DFT results

Within r²SCAN, MgZrPd2 in Cmcm is found to have a V/N of 18 Å3/atom.
Within r²SCAN, Rh6SnPb in Cmmm is found to have a S-wave velocity of the polycrystalline material of 2.463 km/s and a Debye temperature ΘD from the average sound velocity of 330.5 K.
Within rVV10, Sb substituting for S (site 1 of 4) in Ga5Al3Se4S4 in P3m1 (1 in 12) is found to have a ΔE_sub of 2.8 eV.
anti-B-sesquioxide-type magnesium nitride was studied in PET-OMAD-S (machine-learned potential), where its ΔEf equals -0.8 eV/atom. In experiments on Mg3N2 (Ia-3), the formation enthalpy is -110.7 kcal/mol (from heat of explosion of lead azide-metal powder mixtures, explosion calorimetry).
Within HSE, Pd5Ag3(110) in Fmmm (thickness t = 6.8 Å) is found to have a calculated band gap of 0.0 eV.
Ca-site Te in scheelite-type calcium molybdate in I41/a (substituted fraction x = 1/8) was studied in HSE (remark: doubtful: a hybrid seldom loses a moment, so this one has probably kept a false state from its start), where its calculated largest gap near EF equals 1.943 eV, its calculated energy separation between the highest filled and lowest empty states equals 1.724 eV, its net magnetic moment of the simulation cell (spin only) equals 0.000 Bohr magnetons and its highest spin magnetic moment among all atomic sites equals 0.509 Bohr magnetons. Measurements on undoped CaMoO4 (I41/a) find a band gap of 4.76 eV (single crystal, optical absorption edge).
Within LDA, Pb-site Pt in altaite (lead telluride) (substituted fraction x = 1/16) (remark: doubtful: it includes the strain energy of another functional's geometry) is found to have a ΔE_sub of 2.0 eV.
A neutral Cu interstitial in Mg2Cd2Se3Te in R3m (32-atom cell) was studied in HLE16, where its calculated largest gap near EF equals 1.512 eV and its calculated energy separation between the highest filled and lowest empty states equals 0.000 eV.
The (110) surface of ScTiPd2 in P4/mmm (4.5 Å film) was studied in GGA-PBEsol, where its specific surface energy equals 1.5 J m-2.
A neutral Sb monovacancy (next to 1 Al and 3 Ga) in Ga3AlP2Sb2 in Pm (32-atom simulation cell, with respect to the elemental phases) was studied in GGA-PBEsol (remark: doubtful), where its E_f equals 2.4 eV.
Ca2SnTe3(11-20) in P-3m1 (thickness t = 6.7 Å) was studied in GGA-PBEsol, where its specific surface energy equals 0.6 J m-2.
The (100) surface of Sc2ZrIn in I4/mmm (6.6 Å film) was studied in vdW-DF-cx (remark: doubtful: it includes the strain energy of another functional's geometry), where its specific surface energy equals 1.6 J m-2.
The (100) surface of BeCdSn2As4 in I-4 (8.7 Å film) was studied in r2SCAN+rVV10, where its electron affinity χ equals 4.1 eV.
Within HSE, Sc2Pt4AlGe(010) in Amm2 (thickness t = 7.0 Å) is found to have a near-Fermi-level density of states (DOS, window half-width ≈ 0.2 eV) of 0.318 states/eV per atom.
Within GGA-PBEsol, V substituting for Ru in NbRu2Al in Fm-3m (1 in 16) is found to have a ΔE_sub of 1.4 eV.
Within HSE, a neutral Cd monovacancy (site 1 of 2) in cadmium oxide in P63mc (32 atoms per supercell) (remark: doubtful) is found to have a net magnetic moment of the simulation cell (spin only) of 2 Bohr magnetons.